DFT results

Q: What does r2SCAN meta-GGA give for orthorhombic La₂V₂Ge₃ (Cmcm)?
A: The largest atomic magnetic moment is 2.25 μ_B, the magnetisation μ0M is 0.00 T, the magnitude of the spin polarization at the Fermi level is 0.00 % and the energy change from FM to the most stable non-FM ordering is -131 meV per magnetic atom.

Task: estimate the r2SCAN meta-GGA result for orthorhombic Cu₂Ga₂O₅ (Cmc2₁).
Answer: calculated density 6.63 g/cm³, E_hull (compound itself excluded from the hull) 145 meV per atom and energy of cohesion 4.43 eV/atom

Q: What does r²SCAN+U give for HgNi3O4 (P-3m1)?
A: The volume is 10.8 Å³ per atom.

As measured, YCuSi (P63/mmc) has a volume of 18.49 Å³/atom (diffraction).
Q: What does r2SCAN meta-GGA give for hexagonal YCuSi (P6̄m2) (no spin)?
A: The volume is 18.8 Å³ per atom.

Task: estimate the r2SCAN meta-GGA result for rhombohedral Zr₃Mo₂Co₂Si₂ (R3̄m).
Answer: calculated band gap 0.00 eV

Task: estimate the r2SCAN meta-GGA result for monoclinic ordered CuFeTe₀.₅Se₁.₅ (C2).
Answer: G-modulus 20 GPa and modulus of elasticity 54 GPa

Q: What does r²SCAN+DMFT at 600 K with a fixed double counting give for Co6Pt2C (Fm-3m) (double counting: fixed, bands: r2scan, kelvin: 600)?
A: The share of the density of states projected onto magnetic ions at the poorer gap edge in dynamical mean-field theory (0 if there is no gap or a wide band sets it) is 0.00 % and the DMFT lasting moment m averaged over the Co sites is 0.55 μ_B.

Task: estimate the r²SCAN+U result for VAs2O6 (P-31m).
Answer: largest atomic magnetic moment 2.29 μ_B, magnetisation μ0M 0.00 T and energy change from FM to the most stable non-FM ordering -10 meV per magnetic atom

Task: estimate the r2SCAN meta-GGA result for tetragonal KOsBeH₇ (P4₁22).
Answer: formation enthalpy -0.25 eV/atom

Q: What does DFT (PBEsol) give for CoRhGe (Pnma)?
A: The calculated density is 10.38 g/cm³, the E_hull (compound itself excluded from the hull) is 84 meV per atom and the total DOS at the Fermi energy is 0.78 per eV per atom.

Task: estimate the r²SCAN+rVV10 result for orthorhombic K₃SmSb₂ (Ibam).
Answer: calculated density 3.31 g/cm³ and E_hull (compound itself excluded from the hull) 61 meV per atom

As measured, CeVO4 (I41/amd) has a volume of 14.83 Å³/atom (diffraction).
Task: estimate the HSE06 hybrid DFT result for monoclinic cerium vanadate (C2/m).
Answer: volume 15.3 Å³ per atom